| compound | space group | functional | result | observed |
|---|---|---|---|---|
| Ca2Mn2O7 | P-1 | r²SCAN+U | gap slope with pressure -9.6 meV/GPa; calculated gap slope with log volume 0.69 eV; calculated least direct gap slope with log volume 1.01 eV; log moment slope with log volume 0.16; hydrostatic bulk modulus 72.0 GPa | - |
| Ag3InF8 | P1 | r2SCAN | gap slope with pressure -88.9 meV/GPa; calculated gap slope with log volume 2.57 eV; calculated least direct gap slope with log volume 1.13 eV; log moment slope with log volume 0.85; hydrostatic bulk modulus 28.9 GPa | - |
| BaAu2Te2 | I4_1/amd | r²SCAN+rVV10 | gap slope with pressure -123 meV/GPa; calculated gap slope with log volume 3.30 eV; calculated least direct gap slope with log volume 3.30 eV; hydrostatic bulk modulus 26.8 GPa | - |
| CsTaI6 | C2/c | r²SCAN+rVV10 | gap slope with pressure -143 meV/GPa; calculated gap slope with log volume 1.96 eV; calculated least direct gap slope with log volume 1.91 eV; hydrostatic bulk modulus 13.7 GPa | - |
| C6H12MnO14P2 | P-1 | r²SCAN+U+rVV10 | gap slope with pressure -159 meV/GPa; calculated gap slope with log volume 3.24 eV; calculated least direct gap slope with log volume 3.22 eV; log moment slope with log volume 0.00; hydrostatic bulk modulus 20.4 GPa | - |
| defect chalcopyrite HgAl2Se4 | - | r2SCAN | gap slope with pressure 63.2 meV/GPa; calculated gap slope with log volume -2.41 eV; calculated least direct gap slope with log volume -2.41 eV; hydrostatic bulk modulus 38.2 GPa | bulk modulus = 66 GPa (defect chalcopyrite, second-order Birch-Murnaghan fit, high-pressure X-ray diffraction) |
| La2Sn2O7 pyrochlore | - | r2SCAN | gap slope with pressure 51.0 meV/GPa; calculated gap slope with log volume -8.84 eV; calculated least direct gap slope with log volume -8.84 eV; hydrostatic bulk modulus 173 GPa | bulk modulus = 183 GPa (powder, synchrotron XRD in diamond anvil cell) |
| RbYbBr3 | Pnma | r²SCAN+rVV10 | gap slope with pressure 122 meV/GPa; calculated gap slope with log volume -2.76 eV; calculated least direct gap slope with log volume -2.76 eV; hydrostatic bulk modulus 22.7 GPa | - |
| Bi2Pd(SeO3)4 | P2_1/c | r2SCAN | gap slope with pressure 70.6 meV/GPa; calculated gap slope with log volume -2.69 eV; calculated least direct gap slope with log volume -3.18 eV; hydrostatic bulk modulus 38.1 GPa | - |
| In7RhGeO8 | F-43m | r2SCAN | gap slope with pressure 22.8 meV/GPa; calculated gap slope with log volume -2.94 eV; calculated least direct gap slope with log volume -2.79 eV; hydrostatic bulk modulus 129 GPa | - |
| Al2CS | I-42d | r2SCAN | gap slope with pressure -9.2 meV/GPa; calculated gap slope with log volume 1.12 eV; calculated least direct gap slope with log volume 1.12 eV; hydrostatic bulk modulus 121 GPa | - |
| TlFeBr4 | Pnna | r²SCAN+U+rVV10 | gap slope with pressure -218 meV/GPa; calculated gap slope with log volume 3.30 eV; calculated least direct gap slope with log volume 3.30 eV; log moment slope with log volume 0.06; hydrostatic bulk modulus 15.1 GPa | - |